Compound, Symmetry, Theory, Result, measured
Ga2TeSe2, Cc, HSE06, theoretical smallest direct gap 1.33 eV, -
monoclinic Nb2PbO6, #14, r2SCAN, theoretical smallest direct gap 2.90 eV, -
NaTaTe2, P63/mmc, HSE06+D3, theoretical smallest direct gap 1.45 eV; D_calc 8.25 g/cm^3; signed distance to the hull of all other phases (positive above) -2 meV per atom, -
orthorhombic LiSi2P3, #44, HSE06+D3, theoretical smallest direct gap 0.71 eV; D_calc 2.39 g/cm^3, -
tetragonal CdHgSiTe4, #113, r²SCAN+rVV10, theoretical smallest direct gap 1.46 eV, -
tetragonal AuBi2LuO4, #123, HSE06, theoretical smallest direct gap 0.96 eV, -
PbMoO4, I41/amd, HSE06, theoretical smallest direct gap 3.97 eV, -
orthorhombic ZrCuNaSe3, #62, HSE06, theoretical smallest direct gap 1.13 eV; D_calc 5.05 g/cm^3; signed distance to the hull of all other phases (positive above) -30 meV per atom, "band gap 1.0 eV (powder, diffuse reflectance)"